## PbCd2S3 [C2/c, No. 15]
PET-OMAD-S (machine-learned potential) results
average volume per atom: 22 Å³ per atom

## VPt4Ge3 [I4/mmm]
DFT-LDA results
average volume per atom: 15 Å³ per atom

## SrMnSn [P4/nmm, No. 129], at 2 GPa
CHGNet 0.3.0 (machine-learned potential) results
average volume per atom: 27 Å³ per atom
observed: SrMnSn (P4/nmm) at ambient pressure: volume = 28.01 Å³/atom (diffraction)

## In5GaTe8 [I-4], at 2 GPa
GGA-PBEsol results
average volume per atom: 28 Å³ per atom

## lead dioxide (PbO2) [Fm-3m, No. 225], at 1.5 GPa
rSCAN results
average volume per atom: 12 Å³ per atom
observed: PbO2 (P42/mnm) at ambient pressure: volume = 13.88 Å³/atom (diffraction)

## Cu8Ge [I4/mmm, No. 139]
PET-MAD-S 1.6 (machine-learned potential) results
average volume per atom: 12 Å³ per atom

## CaZrSeO6 [P312, No. 149], +1.6% biaxial strain in the (11-20) plane
r²SCAN results
average volume per atom: 13 Å³ per atom

## Sn2Ge5Se3Te4 [Cm, No. 8], +3% biaxial strain in the (100) plane
GGA-PBEsol results
average volume per atom: 28 Å³ per atom

## Mg2HfZrN4 [P2/m], -2% biaxial strain in the (001) plane
PET-OMAD-S+D3(BJ) (machine-learned potential) results
average volume per atom: 11 Å³ per atom

## CoCuSb3 [P6_3mc, No. 186]
vdW-DF-C09 results
average volume per atom: 20 Å³ per atom

## ZrCo2 [Fd-3m]
optB86b-vdW results
average volume per atom: 13 Å³ per atom
observed: volume = 13.89 Å³/atom (diffraction)

## Pb3ZnS2Se2 [P3m1, No. 156]
LAK results
average volume per atom: 33 Å³ per atom

## CoPt7 [Fm-3m, No. 225], +1% biaxial strain in the (001) plane
HSE results
remark: doubtful
average volume per atom: 15 Å³ per atom

## InB3N4 [Amm2]
TPSS results
average volume per atom: 10 Å³ per atom

## SnGe4Se5 [Immm, No. 71], -1% uniaxial strain along [001]
r²SCAN results
average volume per atom: 23 Å³ per atom

## Ru2AgCu5 [P3m1, No. 156], -3% uniaxial strain along [0001]
MS-B86bl results
average volume per atom: 13 Å³ per atom

## AgGaTeS [I2_12_12_1, No. 24]
GGA-PBEsol results
average volume per atom: 25 Å³ per atom

## C10Br8N2 [P2_1/c, No. 14], at 1 GPa
HSE06+D3(BJ) results
average volume per atom: 19 Å³ per atom

## ZrS [P63mc]
r²SCAN results
average volume per atom: 22 Å³ per atom
observed: ZrS (P4/nmm): volume = 19.88 Å³/atom (diffraction)

## Ag2CaGeS2Se2 [Fmm2, No. 42]
r²SCAN results
average volume per atom: 25 Å³ per atom

## SrCd5Bi4 [P-3m1, No. 164], +0.5% uniaxial strain along [11-20]
SevenNet-0 (machine-learned potential) results
remark: doubtful: the cells may differ in a second way, such as a distortion that only some of them made, so their differences needn't come from the stated change
average volume per atom: 32 Å³ per atom

## Ti5Au [C2/m]
GGA-PBEsol results
average volume per atom: 16 Å³ per atom

## InCoS2 [R-3m]
GGA-PBEsol results
average volume per atom: 18 Å³ per atom

## Hf4InGa [Cmmm, No. 65]
r²SCAN results
average volume per atom: 21 Å³ per atom

## SrCaAg2AsP [P-3m1, No. 164]
r²SCAN results
average volume per atom: 23 Å³ per atom

## C3H9ClSn [P2_1/m, No. 11]
rVV10 results
average volume per atom: 11 Å³ per atom

## Au6InSb [Pmm2], -3% uniaxial strain along [100]
GGA-PBEsol results
average volume per atom: 18 Å³ per atom

## Hf2Ge [I4/mcm, No. 140], +0.5% uniaxial strain along [001]
r²SCAN results
average volume per atom: 19 Å³ per atom

## β-cristobalite-type germanium dioxide [I-42d, No. 122]
DFT-LDA results
average volume per atom: 15 Å³ per atom
observed: GeO2 (P42/mnm): volume = 9.22 Å³/atom (diffraction)

## La3Ni2N6 [I4/mmm, No. 139], at 1.5 GPa
GGA-PBEsol results
average volume per atom: 13 Å³ per atom

## Ta2Nb3Hg [Cmmm, No. 65]
GGA-PBEsol results
average volume per atom: 18 Å³ per atom

## SrLa2Te2F4 [I4/mmm, No. 139]
GGA-PBEsol results
average volume per atom: 20 Å³ per atom